DFT results

* NbWMoSi6 (Fmm2, #42): MACE-MPA-0 (machine-learned potential) atomic volume 14 A^3/atom
* TiMoC (P3m1, #156), +1% strain along [0001], no Poisson relaxation: MACE-MPA-0 (machine-learned potential) strain energy 1.733 meV per atom, uniaxial stress (tension positive) 4.464 GPa
* Sc4AlN5 (Immm), +4.5% biaxial strain in the (001) plane: HSE03 calculated smallest valence-to-conduction band gap at the same k-point 1.749 eV
* Ge7Si3 (R3m), +1% biaxial strain in the (11-20) plane, other dimensions held: Tersoff (force field) strain energy 2.728 meV per atom, ⟨σ∥⟩ (tension positive) 1.958 GPa
* AgAlS2 (silver aluminum disulfide) (P3m1, #156), uniaxial strain ∥ [1-100]: +1%: r2SCAN meta-GGA (remark: doubtful) hole effective mass mh* harmonically averaged over directions 0.741 m₀
* HfTiSe2Te2, 2D sheet, uniaxial ΔL/L0 = +2.4% along the in-plane direction orthogonal to a shortest lattice vector: DFT (PBE) calculated band-gap energy 0.0 eV
* alpha-germanium(II) telluride (R3m, #160): DFT (PBEsol) polycrystalline shear modulus in the Voigt-Reuss-Hill approximation 33.25 GPa, VRH-averaged elastic modulus E 79.58 GPa, elastic modulus C11 106.5 GPa, elastic modulus C12 18.14 GPa, elastic modulus C13 25.58 GPa [experimental value: shear modulus 23.4 GPa (ultrasonic pulse-echo time of flight), Young's modulus 58.5 GPa (rhombohedral, ceramic, 300 K, derived from ultrasonic sound velocities)]
* perovskite rubidium trifluoromanganate (Pm-3m, #221), -2% equibiaxial strain in (001): DFT (PBEsol) atomic volume 15 A^3/atom